Within DFT-HSE06, RuFeRb2O6 (space group R3m) is found to have a magnetization M of 0.2 μ_B/atom.
MoTaNb2 (space group Cmm2) was studied in MS-PBEl, where its electronic density of states near the Fermi level (within about 0.2 eV) equals 1.017 states/eV per atom and its mean magnitude of the group velocity on the Fermi surface equals 5.011 10⁵ m/s.
Within PET-OMAD-S (machine-learned potential), AlZn2Y4Li (space group R-3m) is found to have an elastic constant C44 of 22.40 GPa, a Poisson's ratio (Hill) of 0.280, a polycrystalline longitudinal elastic wave velocity vl of 4.238 km s⁻¹, a transverse wave speed cT in a polycrystalline solid of 2.344 km s⁻¹ and a Debye characteristic temperature from elastic data of 275.2 K.
ordered Mg0.25Zn0.75S (space group C2/m) was studied in r²SCAN+rVV10+SOC, where its formation enthalpy equals -1.0 eV per atom.
Within DFT-PBEsol, NaGeH3 (space group R3m) is found to have a D_calc of 2.180 g/cm³, a mean nearest-neighbour distance of 1.794 Å, a lattice parameter along the a axis of 6.653 Å, a cell parameter along the c axis of 5.879 Å and an average of the 12 shortest interatomic distances from the Na site of 3.011 Å.
BaSrPd2Ga2 (space group P-3m1) was studied in DFT-PBEsol, where its B0 equals 55 GPa.
PbMgCs2SeS3 (space group Cm) was studied in DFT-r2SCAN, where its hole effective mass (harmonic mean over directions) equals 0.780 m_e, its Γ-point frequency of the computational cell's topmost phonon branch equals 320.7 1/cm and its formation energy referenced to the I-42m phases of Cs2MgPbSe4 and Cs2MgPbS4 equals 2.109 meV per atom.
Within DFT (LDA), TlSbBr6 (space group C2/m) is found to have a theoretical bandgap energy of 0.6 eV.
Within GFN1-xTB (tight binding), SiGe4C (space group P3m1) (under 4.5 GPa pressure) is found to have a frequency of the lowest Γ-point optical mode (negative values denote imaginary frequencies) of 39.39 1/cm.
MgO2 (space group Cmcm) was studied in MACE-MPA-0+D3(BJ) (machine-learned potential), where its cell volume per atom equals 10 A^3/atom.
Ni4Nb (space group I4/m) was studied in r²SCAN-L, where its formation enthalpy equals -0.2 eV per atom.
half-Heusler CoTiSb (-2% uniaxial deformation along [110]) was studied in DFT-PBEsol (remark: without LO-TO splitting), where its top zone-centre optical mode equals 274 1/cm. Measurements on unstrained CoTiSb (half-Heusler, F-43m) find a highest zone-centre phonon of 264 cm⁻¹ (300 K, Raman spectroscopy).